Calculated properties

PBEsol run on hexagonal FeGe finished: ΔH_f = -0.2 eV per atom
vdW-DF2 run on CsYCdSe3 (space group Cmcm) finished: lattice parameter a = 4.405 Å, b lattice parameter = 16.354 Å, cell parameter along the c axis = 11.489 Å [experiment: a = 4.239, b = 15.819, c = 11.064 Å (153 K, diffraction, on the paper's own axes)]
r²SCANh run on L12 NbRh3 finished: lattice parameter a = 3.853 Å [experiment: a = 3.857 Å (diffraction)]
B3LYP run on γ'-MoC (space group P63/mmc) finished: bulk modulus B_0 = 342 GPa
vdW-DF-cx run on MgCu2-type ScAl2 finished: cell volume per atom = 18 A^3/atom
revTPSS run on A15 V3Si finished: site-resolved spin magnetic moment of V = 0.04 μ_B
optB86b-vdW run on LiSrBO3 (space group P2_1/c) finished: lattice parameter a = 6.435 Å, b lattice parameter = 6.731 Å, cell parameter along the c axis = 7.658 Å, β = 122.23 deg [experiment: a = 6.476, b = 6.684 Å (diffraction, on the paper's own axes)]
revPBE run on Zn2In2S5 (space group R3m) finished: ΔH_f = -0.6 eV per atom
HSE06 run on LaOBr (space group P4/nmm) finished: cell volume per atom = 24 A^3/atom [experiment: volume 21.07 Å³/atom (diffraction)]
AM05 run on tetragonal GeO2 finished: cell volume per atom = 9 A^3/atom [experiment: volume 9.20 Å³/atom (diffraction)]
rev-vdW-DF2 run on cubic CsPbCl3 (space group Pm-3m) finished: cell volume per atom = 36 A^3/atom [experiment: volume 35.22 Å³/atom (diffraction)]
r2SCAN run on rock-salt CaS (space group Fm-3m) finished: highest zone-center phonon frequency with LO-TO splitting = 350 1/cm, ν_LO(Γ) = 350 1/cm [experiment: zone-centre LO phonon 342 cm⁻¹]
PBE run on 211 MAX phase V2AlC (remark: the same as without the splitting, since it is a metal in PBE) finished: highest zone-center phonon frequency with LO-TO splitting = 696 1/cm
vdW-DF-cx run on LuCo3B2 (space group P6/mmm) finished: cell volume per atom = 10 A^3/atom [experiment: volume 10.77 Å³/atom (diffraction)]
vdW-DF2 run on ferroelectric SrBi2Nb2O9 finished: cell volume per atom = 15 A^3/atom [experiment: volume 13.53 Å³/atom (diffraction)]
r2SCAN run on rock-salt EuTe (space group Fm-3m) finished: shear modulus (isotropic average) = 25.3 GPa, tensile modulus (isotropic) = 61.2 GPa, orientation-averaged Poisson's ratio = 0.210, elastic stiffness c11 = 93.7 GPa, elastic stiffness c12 = 5.9 GPa, elastic stiffness c13 = 5.9 GPa [experiment: C11 93.6 GPa (single crystal, 77.6 K, ultrasonic velocities), C12 6.7 GPa (single crystal, 77.6 K, ultrasonic velocities)]